Computed values

DFT-PBEsol gives Mg4SSe3 [No. 6] a volume of 25.2 Å^3/atom. HSE06@PBE predicts that bismuth selenide bromide [No. 62] has a computed lowest direct bandgap of 2.353 eV. Experiment gives BiSeBr (Pnma) a smallest direct gap of 1.54 eV (film, room-temperature photoluminescence peak). DFT-PBE predicts that rock-salt aluminium arsenide [No. 225] has a polycrystalline shear wave velocity of 2.705 km s⁻¹ and a θD^el of 340.1 K. In the lab, AlAs (F-43m) shows a Debye temperature of 416 K (single crystal). DFT-r2SCAN gives Au3TaS2Te2 [Cmm2] a directionally averaged hole effective mass (harmonic mean) of 0.355 m₀. DFT-PBE gives a two-dimensional crystal of GeSb2Se2Te2 (remark: doubtful) a VBM depth below vacuum of 6.01 eV. mBJ gives Mg2CdZn2O5 [R3m] (-3% uniaxial strain along [0001]) an electron effective mass of 0.49 m₀. MACE-MPA-0+D3(BJ) (machine-learned potential) predicts that GaSSeTl [No. 156] has a volume of 26.3 Å^3/atom. PBE+D3(BJ) gives GaIn2Sb3 [No. 156] (remark: doubtful) a D(E) averaged from about 0.2 eV below to about 0.2 eV above EF of 0.034 states/eV per atom. PET-OMat-S (machine-learned potential) gives Co4FeMnNi2 [No. 156] ((0001)-plane biaxial strain: -1%) a volume of 10.7 Å^3/atom. DFT-PBEsol predicts that tin(IV) oxide [No. 137] (remark: without LO-TO splitting) has a top zone-centre optical mode of 708 cm-1. When SnO2 (P42/mnm) is measured, the highest zone-centre phonon is 781 cm⁻¹ (Raman). DFT-PBE predicts that Co2Te3 [No. 148] has a net magnetic moment μ of 0.13 μ_B/atom. DFT-r2SCAN gives MoO6W [No. 225] a computed energy gap of 0.40 eV. SevenNet-0 (machine-learned potential) predicts that InN5Sc4 [No. 166] has an E_form of -1.51 eV/atom. MACE-MPA-0 (machine-learned potential) predicts that Ag3Au [No. 187] has a volume of 18.0 Å^3/atom. DFT-PBEsol predicts that cubic perovskite PbSnO3 [Pm-3m] (-2% uniaxial strain along [001]) has a strain energy of 4.620 meV/atom and a stress along the uniaxial loading direction (positive for tension) of -5.369 GPa. SevenNet-l3i5 (machine-learned potential) gives BaNbO6SrTi [No. 216] a minimum optical phonon frequency ω_min at the Γ point (imaginary modes negative) of 77.88 cm-1. PBE+D3(BJ) predicts that rock-salt potassium bromide [No. 225] (under 2 GPa pressure) has a directionally averaged hole effective mass (harmonic mean) of 1.154 m₀. DFT-PBE predicts that Fe2PdPt [No. 99] has a D_calc of 12.35 g/cm^3, an average nearest-neighbor distance of 2.616 angstrom, an a-axis length of 2.722 angstrom, a lattice constant c of 7.499 angstrom and an average nearest-neighbor distance at the 12-coordinate Fe site of 2.651 angstrom. MACE-MPA-0 (machine-learned potential) gives Ag4AsF [No. 166] (under 5 GPa pressure) a volume of 16.7 Å^3/atom. EAM (force field) predicts that Al6TaW [No. 123] has a bulk modulus K of 114 GPa. DFT-PBEsol gives O8Ti3Zr [No. 21] a minimum optical phonon frequency ω_min at the Γ point (imaginary modes negative) of 81.25 cm-1, an ε∞ (isotropic average) of 6.094 and a polarization-averaged long-wavelength refractive index of 2.469. SevenNet-l3i5+D3(BJ) (machine-learned potential) gives Sn2Ge5Si [Ama2] a configurational energy (I-4 ordering taken as zero) of 9.156 meV/atom. DFT (LDA) gives AlGaO6Sc2 [No. 8] (remark: without LO-TO splitting) a top zone-centre optical mode of 833 cm-1. DFT-PBE predicts that TiTaO4 [I-4m2] has a volume of 12.7 Å^3/atom. DFT-r2SCAN gives Heusler MnRu2Sn (remark: not the ground state) a net magnetic moment μ of 0.80 μ_B/atom. MACE-MPA-0 (machine-learned potential) predicts that GaInO6Y2 [No. 187] (shear strain of +3.6% between the [11-20] and [0001] directions) has a strain energy of 4.719 meV/atom and a shearing stress (τ) of 3.044 GPa. DFT-r2SCAN gives orthorhombic ZnSiN2 [Pna21] (+0.5% uniaxial strain along [100]) a directionally averaged hole effective mass (harmonic mean) of 1.164 m₀, a strain energy of 0.239 meV/atom and a stress along the uniaxial loading direction (positive for tension) of 1.615 GPa. PET-OMat-S (machine-learned potential) gives FeMnO6Sr2 [No. 225] a Voigt–Reuss–Hill shear modulus of 79.77 GPa, a Young's modulus (Voigt–Reuss–Hill average) of 196.8 GPa, a C11 of 222.1 GPa, a C12 of 73.48 GPa, a C44 of 83.62 GPa and a ν_VRH of 0.233. DFT-PBE predicts that α-quartz-type gallium(III) arsenate ((0001)-plane biaxial strain: -2%) has a computed energy gap of 3.07 eV. DFT-HSE06 predicts that hafnium(IV) sulfide [No. 122] has a computed lowest direct bandgap of 3.148 eV. DFT-PBEsol gives dipotassium tritelluride [No. 62] a directionally averaged hole effective mass (harmonic mean) of 1.181 m₀. RPBE gives CoNi3Si8 [Pmmm] (remark: doubtful) a D(E) averaged from about 0.4 eV below to about 0.4 eV above EF of 0.227 states/eV per atom.